| Compound | Space group | Case | Method | Remark | Result | measured |
|---|---|---|---|---|---|---|
| YHCl2 | P63/mmc | - | r2SCAN+D3(BJ) | - | volume 19.5 Å³/atom | - |
| Zn3MoO6 | R3 | - | AM05 | - | hole conductivity effective mass (directional harmonic mean) 0.972 m_e | - |
| alpha-titanium | P63/mmc | - | LDA | - | electronic density of states near the Fermi level (within about 0.4 eV) 1.271 states/eV per atom | - |
| 4H-carborundum | P63mc | under 7.5 GPa | r2SCAN | without LO-TO splitting | highest phonon wavenumber at q = 0 (without LO–TO splitting) 959 cm-1 | SiC (3-layer polytype, F-43m) at ambient pressure: highest zone-centre phonon 795 cm⁻¹ (Raman) |